DFT results

Compound  Symmetry  Case  Theory  Result  expt.
NaU2Hf4P7  C2/m  -  r2SCAN meta-GGA  heat of formation -1.3 eV per atom  -
PbCl4  C2/c  Sb on Pb's site  the study of a defect in HSE06 (with r2SCAN+rVV10's lattice and size correction)  acceptor transition level of the defect above the valence band maximum (HSE06) 2.46 eV; HSE06 depth of the defect's deepest level from the nearer band edge 0.97 eV; dopant donor level below the CBM (HSE06) 0.97 eV  -
LuMo(PO4)3  R-3, No. 148  interstitial silver (Ag_{i})  r2SCAN meta-GGA  volume occupied by a single inserted Ag atom 7.4 Å3; change in total cell magnetisation on addition of one silver atom 1 μ_B  -
Ba7Ca16BeBr48  P31m, No. 157  -  r2SCAN meta-GGA  B0 18 GPa  -
LaY5W4Sb2O24  P2, No. 3  -  DD-r2SCANH with spin-orbit coupling  difference between the lowest direct and fundamental band gaps (E_dir − Eg) in DD-r2SCANH 0.00 eV  -
wolframite-type ScNbO4  P2/c  -  HSE06 hybrid DFT  cell volume per atom 12 Å3/atom  -
La3YS6  C2/m, No. 12  -  r2SCAN meta-GGA  B0 41 GPa  -
Fe6CoPd  P4/mmm, No. 123  (001)-oriented surface  r2SCAN meta-GGA  specific surface energy 1.9 J m-2  -
LiCu5Mg3Zn4Al4Se16  P1  -  DD-r2SCANH with spin-orbit coupling  calculated energy band gap 1.9 eV  -
SOD-ZnO  -  -  HSE06 hybrid DFT  calculated energy band gap 2.7 eV  ZnO (P63mc): band gap = 3.4 eV
Li4Co2Si3  P-62m  -  r2SCAN+rVV10  largest atom-resolved magnetic moment 0.79 μ_B; net magnetization 0.00 T; magnitude of the spin polarisation P at the Fermi energy 0.00 %; magnetic energy difference ΔE = E_other − EFM (lowest-energy other order) -17 meV per magnetic atom  -
Mg36Hf4BiN3  P-3m1, No. 164  -  r2SCAN meta-GGA  magnetization M 0.0 μB/atom  -